- In-Ga-Zn oxide (amorphous, 5:1:3 metal atomic ratio), O atom (bonded to 4 In; 3.50 Å from the defect) at an O vacancy (charge 0; the missing O was bonded to 4 In; nearest metals In at 1.8 Å, In at 2.2 Å, In at 2.3 Å, In at 2.5 Å and In at 3.7 Å): r²SCAN (remark: not checked against measurements; a learned potential made the glass; with the core hole its sign may differ) initial-state O 1s binding-energy shift (relative to its element's mean in the defect-free film) -0.16 eV, initial-state O 1s binding-energy shift (relative to the same atom without the defect) -0.20 eV
- AlPt2 in Pnma: rev-vdW-DF2 formation energy -0.85 eV per atom [experiment: AlPt2 (Pmma): formation enthalpy -264 kJ/mol (quoted from the de Boer 1988 and Pretorius 1991 compilations)]